Q: What does WC give for FeAs (P63/mmc) (remark: not the ground state)?
A: The computed band gap is 0.00 eV.
As measured, FeAs (Pnma) has a band gap of 0 eV (metallic, no gap).

Q: What does r2SCAN+rVV10 give for bismuth telluride iodide (BiTeI) (P63mc, hexagonal)?
A: The computed band gap is 1.48 eV.
Measurements on BiTeI (P3m1) find an optical gap of 0.46 eV (light polarised E parallel to c, possibly direct transition).

Q: What does LDA give for Li4BaMgSi2 (Pmm2, orthorhombic) ((100) biaxial strain, ε = -3.6%)?
A: The computed band gap is 0.00 eV.

Task: estimate the HSE03 result for Zn3Al2SnO8 (Cm, monoclinic) (using the Cd3Al2SnO8 cell parameters).
Answer: computed band gap 2.66 eV

Q: What does r2SCAN0 give for ScYN2 (P4/mmm, tetragonal)?
A: The computed band gap is 1.87 eV.

Task: estimate the r²SCAN result for β-Ga2O3 (C2/m) (+1% uniaxial strain along [010]).
Answer: computed band gap 2.57 eV
Experimentally, unstrained Ga2O3 (beta, monoclinic, C2/m) has a band gap of 4.6 eV (powder, 300 K, diffuse reflectance).

Task: estimate the rSCAN result for MoAg (Cmmm, orthorhombic) ((100) biaxial strain, ε = -2.4%).
Answer: computed band gap 0.00 eV

Q: What does PBE0+D3(BJ) give for ordered Mg0.25Zn0.75O (P-4m2, tetragonal) (+1.5% axial strain in the [110] direction)?
A: The computed band gap is 3.62 eV.
Experimentally, Mg0.25Zn0.75O (alloy, wurtzite, P63mc) has a band gap of 3.8 eV (film, 300 K, optical absorption).